First-principles data

[PBE+D4] BiSb₃Te₆ [#8], isolated sheet, 1-layer-thick film: ionisation energy = 4.91 eV
[PBE+D3(BJ)] CdSb2 [Pna21], (100) surface, 5.7 Å film: ionisation energy = 4.47 eV
[DFT (PBE)] CdZnSSe [P3m1], (11-20) surface, 4.0 Å film: ionisation energy = 6.09 eV
[DFT (PBEsol)] AlGaNP [#156], (11-20)-oriented surface, 5.3 Å slab: ionisation energy = 5.43 eV
[HSE06@PBE] 3R-WS2 [R3m], sheet, 2 layers (remark: doubtful): ionisation energy = 5.41 eV [expt.: WS2 (R3m): ionisation energy 5.74 eV (film, 1 layer)]
[PBE+D3(BJ)] InAgI₄ [#10], isolated sheet, 3-layer-thick film: ionisation energy = 5.54 eV
[HSEsol] β-Sn₃N₄, (0001)-oriented surface, 5.2 Å slab: ionisation energy = 6.42 eV [expt.: Sn3N4 (Fd-3m): ionisation energy 5.9 eV (film)]
[HSE06@PBE] argutite (GeO₂), (101)-oriented surface, 4.8 Å slab: ionisation energy = 9.46 eV
[DFT (PBEsol)] cubic CsO₄Cl [#216], (001)-oriented surface, 16.2 Å slab: ionisation energy = 6.96 eV
[RPBE] wurtzite GaAs [#186], (11-20)-oriented surface, 10.1 Å slab: ionisation energy = 5.03 eV [expt.: GaAs (F-43m): ionisation energy 5.47 eV (vacuum-cleaved surface)]
[PBEsol+D3(BJ)] wurtzite InSb [P63mc], (10-10) surface, 16.1 Å film: ionisation energy = 4.48 eV [expt.: InSb (F-43m): ionisation energy 4.77 eV (photothreshold)]
[DFT (PBEsol)] NbYO₄ [#4], (001)-oriented surface, 10.6 Å slab: ionisation energy = 3.56 eV